Simulation summary

BiTa3S6 (P6_322), temperature: 300 by DFT (r2SCAN) (remark: without scattering by electrons) -> lattice thermal conductivity in its best direction at 300 K by the Boltzmann equation in r2SCAN 10.78 W/(m K), mean lattice thermal conductivity with one isotope of each element at 300 K by the Boltzmann equation in r2SCAN 8.05 W/(m K), lattice thermal conductivity along a at 300 K by the Boltzmann equation in r2SCAN 10.78 W/(m K), lattice thermal conductivity along b at 300 K by the Boltzmann equation in r2SCAN 10.78 W/(m K), lattice thermal conductivity along c at 300 K by the Boltzmann equation in r2SCAN 2.45 W/(m K)
Ag2AlBSe4 (I-4) by DFT (r2SCAN) -> lattice thermal conductivity in its best direction at 300 K by the Boltzmann equation in r2SCAN 0.80 W/(m K), mean lattice thermal conductivity with one isotope of each element at 300 K by the Boltzmann equation in r2SCAN 0.74 W/(m K), share of the heat-carrying phonons' scattering that is by four-phonon collisions at 300 K by the Boltzmann equation in r2SCAN 26.6 %, free path beyond which half of the heat is carried at 300 K by the Boltzmann equation in r2SCAN 4.3 nm, lattice thermal conductivity along a at 300 K by the Boltzmann equation in r2SCAN 0.80 W/(m K), lattice thermal conductivity along b at 300 K by the Boltzmann equation in r2SCAN 0.80 W/(m K)
ZrSnTe3 (Pnma) by r²SCAN+rVV10 -> lattice thermal conductivity in its best direction at 300 K by the Boltzmann equation in r2SCAN 2.21 W/(m K)
YNb3O6 (P-62m), temperature: 300 by DFT (r2SCAN) -> lattice thermal conductivity in its best direction at 300 K by the Boltzmann equation in r2SCAN 40.85 W/(m K), mean lattice thermal conductivity with one isotope of each element at 300 K by the Boltzmann equation in r2SCAN 32.71 W/(m K), share of the heat-carrying phonons' scattering that is by four-phonon collisions at 300 K by the Boltzmann equation in r2SCAN 2.4 %, free path beyond which half of the heat is carried at 300 K by the Boltzmann equation in r2SCAN 55.3 nm, lattice thermal conductivity along a at 300 K by the Boltzmann equation in r2SCAN 40.85 W/(m K), lattice thermal conductivity along b at 300 K by the Boltzmann equation in r2SCAN 40.85 W/(m K)
ZnGeTeO6 (P321) by DFT (r2SCAN) -> lattice thermal conductivity in its best direction at 300 K by the Boltzmann equation in r2SCAN 7.72 W/(m K)
La3AlO6 (Cmc21) by DFT (r2SCAN) -> lattice thermal conductivity in its best direction at 300 K by the Boltzmann equation in r2SCAN 4.09 W/(m K), ratio of the lattice thermal conductivity to the linear expansion at 300 K in r2SCAN 0.33 MW/m
LuAlTeO6 (P312), temperature: 300 by DFT (r2SCAN) -> lattice thermal conductivity in its best direction at 300 K by the Boltzmann equation in r2SCAN 13.94 W/(m K), mean lattice thermal conductivity with one isotope of each element at 300 K by the Boltzmann equation in r2SCAN 13.23 W/(m K), share of the heat-carrying phonons' scattering that is by four-phonon collisions at 300 K by the Boltzmann equation in r2SCAN 3.1 %, free path beyond which half of the heat is carried at 300 K by the Boltzmann equation in r2SCAN 63.0 nm, lattice thermal conductivity along a at 300 K by the Boltzmann equation in r2SCAN 13.94 W/(m K), lattice thermal conductivity along b at 300 K by the Boltzmann equation in r2SCAN 13.94 W/(m K)
CuAu-I ordered InGaAs2 (P-4m2), temperature: 300 by r²SCAN+rVV10 -> lattice thermal conductivity in its best direction at 300 K by the Boltzmann equation in r2SCAN 21.86 W/(m K), mean lattice thermal conductivity with one isotope of each element at 300 K by the Boltzmann equation in r2SCAN 21.06 W/(m K), share of the heat-carrying phonons' scattering that is by four-phonon collisions at 300 K by the Boltzmann equation in r2SCAN 12.0 %, free path beyond which half of the heat is carried at 300 K by the Boltzmann equation in r2SCAN 229.8 nm, lattice thermal conductivity along a at 300 K by the Boltzmann equation in r2SCAN 21.86 W/(m K), lattice thermal conductivity along b at 300 K by the Boltzmann equation in r2SCAN 21.86 W/(m K); vs lab value: In0.5Ga0.5As (alloy, F-43m): thermal conductivity 0.05 W/(cm K) (polycrystal, lattice part, minimum of the alloy series)
Mg2Mn3O8 (C2/m), temperature: 300 by DFT (r2SCAN) (remark: without scattering by spins) -> lattice thermal conductivity in its best direction at 300 K by the Boltzmann equation in r2SCAN 22.79 W/(m K), mean lattice thermal conductivity with one isotope of each element at 300 K by the Boltzmann equation in r2SCAN 18.21 W/(m K), lattice thermal conductivity along a at 300 K by the Boltzmann equation in r2SCAN 13.63 W/(m K), lattice thermal conductivity along b at 300 K by the Boltzmann equation in r2SCAN 19.23 W/(m K), lattice thermal conductivity along c at 300 K by the Boltzmann equation in r2SCAN 22.77 W/(m K)
Mg2HgTe3 (P31), temperature: 300 by DFT (r2SCAN) -> lattice thermal conductivity in its best direction at 300 K by the Boltzmann equation in r2SCAN 1.26 W/(m K), mean lattice thermal conductivity with one isotope of each element at 300 K by the Boltzmann equation in r2SCAN 1.26 W/(m K), share of the heat-carrying phonons' scattering that is by four-phonon collisions at 300 K by the Boltzmann equation in r2SCAN 22.0 %, free path beyond which half of the heat is carried at 300 K by the Boltzmann equation in r2SCAN 101.7 nm, lattice thermal conductivity along a at 300 K by the Boltzmann equation in r2SCAN 1.26 W/(m K), lattice thermal conductivity along b at 300 K by the Boltzmann equation in r2SCAN 1.26 W/(m K)
BeSnP2 (Pna21) by DFT (r2SCAN) -> lattice thermal conductivity in its best direction at 300 K by the Boltzmann equation in r2SCAN 32.74 W/(m K)
LaHfSi4C2N5 (Cmc2_1), temperature: 300 by DFT (r2SCAN) -> lattice thermal conductivity in its best direction at 300 K by the Boltzmann equation in r2SCAN 4.76 W/(m K), mean lattice thermal conductivity with one isotope of each element at 300 K by the Boltzmann equation in r2SCAN 4.53 W/(m K), share of the heat-carrying phonons' scattering that is by four-phonon collisions at 300 K by the Boltzmann equation in r2SCAN 10.2 %, free path beyond which half of the heat is carried at 300 K by the Boltzmann equation in r2SCAN 5.4 nm, lattice thermal conductivity along a at 300 K by the Boltzmann equation in r2SCAN 4.61 W/(m K), lattice thermal conductivity along b at 300 K by the Boltzmann equation in r2SCAN 4.04 W/(m K)
Ge4SiTe5 (R3m), temperature: 300 by r²SCAN+rVV10 -> lattice thermal conductivity in its best direction at 300 K by the Boltzmann equation in r2SCAN 3.47 W/(m K), mean lattice thermal conductivity with one isotope of each element at 300 K by the Boltzmann equation in r2SCAN 2.88 W/(m K), share of the heat-carrying phonons' scattering that is by four-phonon collisions at 300 K by the Boltzmann equation in r2SCAN 12.1 %, free path beyond which half of the heat is carried at 300 K by the Boltzmann equation in r2SCAN 14.9 nm, lattice thermal conductivity along a at 300 K by the Boltzmann equation in r2SCAN 3.47 W/(m K), lattice thermal conductivity along b at 300 K by the Boltzmann equation in r2SCAN 3.47 W/(m K)
Cs4NiPdSbP3 (P2_1/m) by DFT (r2SCAN) -> lattice thermal conductivity in its best direction at 300 K by the Boltzmann equation in r2SCAN 0.66 W/(m K)
Be3PoTe2 (Imm2) by r²SCAN+rVV10 -> lattice thermal conductivity in its best direction at 300 K by the Boltzmann equation in r2SCAN 45.00 W/(m K)
Cd2GeSiAs4 (I-4) by r²SCAN+rVV10 -> lattice thermal conductivity in its best direction at 300 K by the Boltzmann equation in r2SCAN 7.11 W/(m K)
InGa3N4 (Pmn2_1) by DFT (r2SCAN) -> lattice thermal conductivity in its best direction at 300 K by the Boltzmann equation in r2SCAN 82.39 W/(m K)
CsHgGaTe3 (C2/c), temperature: 300 by r²SCAN+rVV10 -> lattice thermal conductivity in its best direction at 300 K by the Boltzmann equation in r2SCAN 0.36 W/(m K), mean lattice thermal conductivity with one isotope of each element at 300 K by the Boltzmann equation in r2SCAN 0.30 W/(m K), share of the heat-carrying phonons' scattering that is by four-phonon collisions at 300 K by the Boltzmann equation in r2SCAN 24.2 %, free path beyond which half of the heat is carried at 300 K by the Boltzmann equation in r2SCAN 5.5 nm, lattice thermal conductivity along a at 300 K by the Boltzmann equation in r2SCAN 0.36 W/(m K), lattice thermal conductivity along b at 300 K by the Boltzmann equation in r2SCAN 0.36 W/(m K)
Ge3SiO8 (Immm), temperature: 300 by DFT (r2SCAN) -> lattice thermal conductivity in its best direction at 300 K by the Boltzmann equation in r2SCAN 43.86 W/(m K), mean lattice thermal conductivity with one isotope of each element at 300 K by the Boltzmann equation in r2SCAN 37.89 W/(m K), share of the heat-carrying phonons' scattering that is by four-phonon collisions at 300 K by the Boltzmann equation in r2SCAN 2.2 %, free path beyond which half of the heat is carried at 300 K by the Boltzmann equation in r2SCAN 67.5 nm, lattice thermal conductivity along a at 300 K by the Boltzmann equation in r2SCAN 33.22 W/(m K), lattice thermal conductivity along b at 300 K by the Boltzmann equation in r2SCAN 31.79 W/(m K)
AgCd2InS4 (Cm) by r²SCAN+rVV10 -> lattice thermal conductivity in its best direction at 300 K by the Boltzmann equation in r2SCAN 1.50 W/(m K)
Cs2SmReN4 (P2_1/m) by DFT (r2SCAN) -> lattice thermal conductivity in its best direction at 300 K by the Boltzmann equation in r2SCAN 1.65 W/(m K)
Ga2GeO5 (P-1), temperature: 300 by DFT (r2SCAN) -> lattice thermal conductivity in its best direction at 300 K by the Boltzmann equation in r2SCAN 11.48 W/(m K), mean lattice thermal conductivity with one isotope of each element at 300 K by the Boltzmann equation in r2SCAN 9.72 W/(m K), share of the heat-carrying phonons' scattering that is by four-phonon collisions at 300 K by the Boltzmann equation in r2SCAN 3.4 %, free path beyond which half of the heat is carried at 300 K by the Boltzmann equation in r2SCAN 95.2 nm, lattice thermal conductivity along a at 300 K by the Boltzmann equation in r2SCAN 8.37 W/(m K), lattice thermal conductivity along b at 300 K by the Boltzmann equation in r2SCAN 10.49 W/(m K)
BaMgCdSb2 (Pnma), temperature: 300 by DFT (r2SCAN) -> lattice thermal conductivity in its best direction at 300 K by the Boltzmann equation in r2SCAN 1.25 W/(m K), mean lattice thermal conductivity with one isotope of each element at 300 K by the Boltzmann equation in r2SCAN 0.86 W/(m K), share of the heat-carrying phonons' scattering that is by four-phonon collisions at 300 K by the Boltzmann equation in r2SCAN 14.0 %, free path beyond which half of the heat is carried at 300 K by the Boltzmann equation in r2SCAN 10.2 nm, lattice thermal conductivity along a at 300 K by the Boltzmann equation in r2SCAN 0.59 W/(m K), lattice thermal conductivity along b at 300 K by the Boltzmann equation in r2SCAN 1.25 W/(m K)
Cu3In3Se2S4 (P-4m2), temperature: 300 by DFT (r2SCAN) -> lattice thermal conductivity in its best direction at 300 K by the Boltzmann equation in r2SCAN 7.72 W/(m K), mean lattice thermal conductivity with one isotope of each element at 300 K by the Boltzmann equation in r2SCAN 7.05 W/(m K), share of the heat-carrying phonons' scattering that is by four-phonon collisions in r2SCAN at 300 K 21 %, free path beyond which half of the heat is carried at 300 K by the Boltzmann equation in r2SCAN 219.4 nm, lattice thermal conductivity along a at 300 K by the Boltzmann equation in r2SCAN 7.72 W/(m K), lattice thermal conductivity along b at 300 K by the Boltzmann equation in r2SCAN 7.72 W/(m K)
ZnSnSbP (Cc) by r²SCAN+rVV10 -> lattice thermal conductivity in its best direction at 300 K by the Boltzmann equation in r2SCAN 13.67 W/(m K)
K2LiAsO4 (P21/c), temperature: 300 by DFT (r2SCAN) -> lattice thermal conductivity in its best direction at 300 K by the Boltzmann equation in r2SCAN 0.95 W/(m K), mean lattice thermal conductivity with one isotope of each element at 300 K by the Boltzmann equation in r2SCAN 0.87 W/(m K), share of the heat-carrying phonons' scattering that is by four-phonon collisions at 300 K by the Boltzmann equation in r2SCAN 22.0 %, free path beyond which half of the heat is carried at 300 K by the Boltzmann equation in r2SCAN 4.0 nm, lattice thermal conductivity along a at 300 K by the Boltzmann equation in r2SCAN 0.94 W/(m K), lattice thermal conductivity along b at 300 K by the Boltzmann equation in r2SCAN 0.92 W/(m K)
3R-cuprous ferrite, temperature: 300 by r²SCAN+rVV10 (remark: without scattering by spins) -> lattice thermal conductivity in its best direction at 300 K by the Boltzmann equation in r2SCAN 26.40 W/(m K), mean lattice thermal conductivity with one isotope of each element at 300 K by the Boltzmann equation in r2SCAN 18.72 W/(m K), lattice thermal conductivity along a at 300 K by the Boltzmann equation in r2SCAN 14.35 W/(m K), lattice thermal conductivity along b at 300 K by the Boltzmann equation in r2SCAN 14.35 W/(m K), lattice thermal conductivity along c at 300 K by the Boltzmann equation in r2SCAN 26.40 W/(m K); vs lab value: thermal conductivity 8.6 W/(m K) (301 K)
MgBeO2 (I-42d), temperature: 300 by DFT (r2SCAN) -> lattice thermal conductivity in its best direction at 300 K by the Boltzmann equation in r2SCAN 34.55 W/(m K), mean lattice thermal conductivity with one isotope of each element at 300 K by the Boltzmann equation in r2SCAN 34.17 W/(m K), share of the heat-carrying phonons' scattering that is by four-phonon collisions at 300 K by the Boltzmann equation in r2SCAN 2.7 %, free path beyond which half of the heat is carried at 300 K by the Boltzmann equation in r2SCAN 50.3 nm, lattice thermal conductivity along a at 300 K by the Boltzmann equation in r2SCAN 34.55 W/(m K), lattice thermal conductivity along b at 300 K by the Boltzmann equation in r2SCAN 34.55 W/(m K)
ZnAl2GeN4 (Pmn21), temperature: 300 by DFT (r2SCAN) -> lattice thermal conductivity in its best direction at 300 K by the Boltzmann equation in r2SCAN 76.79 W/(m K), mean lattice thermal conductivity with one isotope of each element at 300 K by the Boltzmann equation in r2SCAN 77.14 W/(m K), share of the heat-carrying phonons' scattering that is by four-phonon collisions at 300 K by the Boltzmann equation in r2SCAN 2.8 %, free path beyond which half of the heat is carried at 300 K by the Boltzmann equation in r2SCAN 621.4 nm, lattice thermal conductivity along a at 300 K by the Boltzmann equation in r2SCAN 75.80 W/(m K), lattice thermal conductivity along b at 300 K by the Boltzmann equation in r2SCAN 64.01 W/(m K)
AlSi3C3N (P3m1), temperature: 300, grain: 20 by DFT (r2SCAN) -> lattice thermal conductivity in its best direction at 300 K by the Boltzmann equation in r2SCAN 346.65 W/(m K), mean lattice thermal conductivity with one isotope of each element at 300 K by the Boltzmann equation in r2SCAN 325.60 W/(m K), share of the heat-carrying phonons' scattering that is by four-phonon collisions at 300 K by the Boltzmann equation in r2SCAN 1.4 %, free path beyond which half of the heat is carried at 300 K by the Boltzmann equation in r2SCAN 506.2 nm, lattice thermal conductivity along a at 300 K by the Boltzmann equation in r2SCAN 346.65 W/(m K), lattice thermal conductivity along b at 300 K by the Boltzmann equation in r2SCAN 346.65 W/(m K)
MgCrIrS4 (Imma), temperature: 300 by DFT (r2SCAN) (remark: without scattering by spins) -> lattice thermal conductivity in its best direction at 300 K by the Boltzmann equation in r2SCAN 28.54 W/(m K), mean lattice thermal conductivity with one isotope of each element at 300 K by the Boltzmann equation in r2SCAN 22.95 W/(m K), lattice thermal conductivity along a at 300 K by the Boltzmann equation in r2SCAN 20.06 W/(m K), lattice thermal conductivity along b at 300 K by the Boltzmann equation in r2SCAN 28.54 W/(m K), lattice thermal conductivity along c at 300 K by the Boltzmann equation in r2SCAN 19.28 W/(m K)
Ga7BN8 (Cm) by DFT (r2SCAN) -> lattice thermal conductivity in its best direction at 300 K by the Boltzmann equation in r2SCAN 52.97 W/(m K)